{"formula": "one-dimensional long-period superstructure PdCu3", "sg": "P4/mmm, No. 123", "case": "at a pressure of 3 GPa", "xc": "DFT (PBEsol)", "mean density of states in a window of roughly ±0.4 eV centred on EF [states/eV per atom]": 0.297}
{"formula": "Ti7Nb2", "sg": "P-6m2, No. 187", "case": "-1.6% [0001] uniaxial strain", "xc": "PET-OMat-S (machine-learned potential)", "volume [Å3/atom]": 17.3}
{"formula": "MnFePd3Ni3", "sg": "P-4m2", "case": "+0.5% uniaxial strain along [110]", "xc": "DFT (PBE)", "mean density of states in a window of roughly ±0.2 eV centred on EF [states/eV per atom]": 0.687, "spin polarization ratio near the Fermi energy [%]": -55.07, "highest spin moment of any atom [μ_B]": 3.604, "ΔE vs. the undeformed cell [meV/atom]": 0.223, "σ (uniaxial, tension positive) [GPa]": 1.075}
{"formula": "KSn2Br5", "sg": "I4/mcm, No. 140", "xc": "PET-MAD-S 1.6 (machine-learned potential)", "volume [Å3/atom]": 32.5}
{"formula": "RuNbO4", "sg": "Cmmm, No. 65", "case": "+3.6% [100] uniaxial strain", "xc": "DFT-LDA", "remark": "doubtful: the average over energy may be far from the value at the Fermi level itself, and can even change the other way", "mean density of states in a window of roughly ±0.2 eV centred on EF [states/eV per atom]": 0.819}
{"formula": "TaMoN2", "sg": "P-3m1", "xc": "DFT (PBE)", "ρ [g/cm³]": 12.04, "mean distance to the closest neighbouring atom [Å]": 2.208, "cell length a [Å]": 2.897, "c-axis lattice parameter [Å]": 5.786, "mean bond length between the Ta site and its 6 nearest neighbours [Å]": 2.217}
{"formula": "Cs2AgSbCl6", "sg": "P4/mmm, No. 123", "case": "at a pressure of 6 GPa", "xc": "DFT (PBE)", "cell length a [Å]": 5.136, "c-axis lattice parameter [Å]": 10.34, "ρ [g/cm³]": 4.311, "mean distance to the closest neighbouring atom [Å]": 2.736, "mean bond length between the Cl site and its 2 nearest neighbours [Å]": 2.574}
{"formula": "RuCo", "sg": "P3m1, No. 156", "case": "+1.6% [0001] uniaxial strain", "xc": "MACE-MPA-0 (machine-learned potential)", "ΔE vs. the undeformed cell [meV/atom]": 3.742, "σ (uniaxial, tension positive) [GPa]": 5.893}
{"formula": "Sr2CoMnO5", "sg": "P4/mmm, No. 123", "case": "-1.2% [001] uniaxial strain", "xc": "revPBE", "net magnetic moment μ [μ_B/atom]": 0.68}
{"formula": "Ti3Nb3Al2C4", "sg": "P3m1", "case": "+1.5% biaxial strain in the (0001) plane", "xc": "PET-OMAD-S (machine-learned potential)", "volume [Å3/atom]": 13.0}
{"formula": "L12 Fe3Pt", "sg": "Pm-3m, No. 221", "case": "-1% [001] uniaxial strain", "xc": "DFT-LDA", "mean density of states in a window of roughly ±0.2 eV centred on EF [states/eV per atom]": 1.391, "spin polarization ratio near the Fermi energy [%]": -10.25, "highest spin moment of any atom [μ_B]": 2.370, "observed": "unstrained Fe3Pt (Pm-3m): ordered moment = 2.7 μB (for Fe)"}
{"formula": "HfMo2N3", "sg": "C2/m, No. 12", "case": "+0.8% [010] uniaxial strain", "xc": "DFT (r2SCAN)", "longest Hf bond length in the first coordination shell [Å]": 2.279, "average Poisson strain [%]": -0.189}
{"formula": "B20 AlPt", "sg": "P213", "xc": "EAM (force field)", "volume [Å3/atom]": 15.3}
{"formula": "Ti2S3O", "sg": "Amm2, No. 38", "case": "+0.8% [010] uniaxial strain", "xc": "DFT (PBEsol)", "electronic DOS g(EF) [states/eV per atom]": 0.073, "ΔE vs. the undeformed cell [meV/atom]": 0.571, "σ (uniaxial, tension positive) [GPa]": 1.604}
{"formula": "Gd2Ni17Si9", "sg": "Fmmm, No. 69", "xc": "PBE+U", "net magnetic moment μ [μ_B/atom]": 0.51}
{"formula": "hexagonal Y2O3", "sg": "P-3m1, No. 164", "case": "+2% (11-20) biaxial strain", "xc": "DFT (PBEsol)", "cell length a [Å]": 3.675, "c-axis lattice parameter [Å]": 5.899, "ρ [g/cm³]": 5.542, "mean distance to the closest neighbouring atom [Å]": 2.260, "minimum distance from Y to its nearest neighbors [Å]": 2.190, "longest Y bond length in the first coordination shell [Å]": 2.625, "observed": "unstrained Y2O3 (bixbyite, Ia-3): density = 5.04 g/cm³"}
{"formula": "Pb3CdSe4", "sg": "C2/m, No. 12", "case": "+3% (100) biaxial strain", "xc": "DFT (r2SCAN)", "longest Se bond length in the first coordination shell [Å]": 3.287, "out-of-plane strain ε⊥ for the (100) orientation [%]": -3.193}
{"formula": "ZrO2", "sg": "Pca2_1, No. 29", "case": "+1.5% [001] uniaxial strain", "xc": "DFT (PBE)", "ΔE vs. the undeformed cell [meV/atom]": 2.462, "σ (uniaxial, tension positive) [GPa]": 4.647}
{"formula": "Mo2Re2ZnAl", "sg": "Cm, No. 8", "case": "+3.6% (100) biaxial strain", "xc": "DFT (PBEsol)", "volume [Å3/atom]": 15.0}
{"formula": "SnNbS2Se2", "sg": "P3m1, No. 156", "xc": "r2SCAN+D3(BJ)", "ρ [g/cm³]": 5.390, "mean distance to the closest neighbouring atom [Å]": 2.593, "cell length a [Å]": 3.532, "c-axis lattice parameter [Å]": 24.74, "mean bond length between the Nb site and its 6 nearest neighbours [Å]": 2.546}
{"formula": "Ni4SiGe3", "sg": "Pm", "case": "+1.5% uniaxial strain along [100], other dimensions held", "xc": "SevenNet-0 (machine-learned potential)", "ΔE vs. the undeformed cell [meV/atom]": 1.797, "σ (uniaxial, tension positive) [GPa]": 2.853}
{"formula": "In5BP6", "sg": "Cm", "xc": "GFN1-xTB (tight binding)", "modulus of rigidity (Hill average) [GPa]": 29.34, "E_Hill [GPa]": 77.62}
{"formula": "GeSnS2Se2", "case": "2D form, uniaxial strain of -1.2% parallel to the shortest primitive vector", "xc": "DFT-LDA", "calculated band gap Eg [eV]": 0.24}
{"formula": "PdRuSi2", "sg": "P2_1/m, No. 11", "xc": "WC", "calculated band gap Eg [eV]": 0.00}
{"formula": "ordered Sn0.5Si0.5O2", "sg": "P2, No. 3", "xc": "rigid-ion Morse (force field)", "remark": "without LO-TO splitting", "highest-frequency Γ mode without LO–TO splitting [1/cm]": 1005}
{"formula": "Be2ZnCd3O6", "sg": "P1, No. 1", "xc": "SevenNet-0+D3(BJ) (machine-learned potential)", "volume [Å3/atom]": 12.0}
{"formula": "CaAgGaSb2", "sg": "P3m1, No. 156", "case": "+1% (0001) biaxial strain", "xc": "MACE-MPA-0 (machine-learned potential)", "ΔE vs. the undeformed cell [meV/atom]": 1.326, "half-trace of the in-plane stress tensor (compression negative) [GPa]": 0.745}
{"formula": "β-SnS", "sg": "Cmcm, No. 63", "case": "+1.6% [001] uniaxial strain", "xc": "PBE0@PBE", "remark": "doubtful", "calculated lowest direct band-gap energy E_dir [eV]": 1.948, "observed": "unstrained SnS (alpha-SnS, orthorhombic Pnma): smallest direct gap = 1.3 eV (single crystal, 300 K, spectroscopic ellipsometry)"}
{"formula": "BiSbSeTe2", "case": "sheet", "xc": "DFT (PBE)", "calculated band gap Eg [eV]": 0.72}
{"formula": "CdI2-type HfSe2", "xc": "optB88-vdW", "remark": "without LO-TO splitting", "highest-frequency Γ mode without LO–TO splitting [1/cm]": 209}
{"formula": "CuAu-ordered In0.5Ga0.5P", "sg": "P-4m2, No. 115", "xc": "DFT (PBE)", "remark": "doubtful", "εs": 14.5}
{"formula": "SrAl2ZrO6", "sg": "P4/mmm, No. 123", "case": "at the lattice parameters of BaAl2ZrO6", "xc": "HSE06@PBE", "calculated band gap Eg [eV]": 3.58}